tetragonal Ag4HfSe2S2 (P-421m, no. 113) by SevenNet-0 (machine-learned potential) -> elastic constant C44 4.86 GPa
monoclinic Fe2MnNi (P2/m, no. 10) by DFT (PBEsol) (remark: doubtful) -> volume 10 Å³ per atom
orthorhombic AGS (Amm2, no. 38) by DFT (PBEsol) -> volume 22 Å³ per atom [measured: AgGaS2 (I-42d): volume 21.15 Å³/atom (diffraction)]
monoclinic HfPtS4 (P2/m, no. 10), uniaxially strained by -4.5% along [001], zero transverse strain by revTPSS (remark: doubtful) -> mean electron mass 0.40 electron masses
ScGaN2 (P3m1), -1% biaxial strain in the (11-20) plane by DFT (PBE) -> lowest optical phonon at the zone centre (negative if imaginary) 144.2 cm⁻¹, mean electronic relative permittivity 6.597, long-wavelength refractive index (mean over directions) 2.568
trigonal Au5Ni3Sn8 (P-3m1, no. 164) by DFT (PBEsol) -> volume 20 Å³ per atom
monoclinic Hf2Zr5CN6 (Cm, no. 8) by PET-OMat-S (machine-learned potential) -> energy of formation -1.7 eV per atom
hexagonal Ga2AlP3 (P63mc, no. 186) by DFT (PBEsol) -> density 3.551 g/cm³, mean distance to the nearest neighbour 2.356 Å, lattice constant a 3.841 Å, lattice constant c 18.99 Å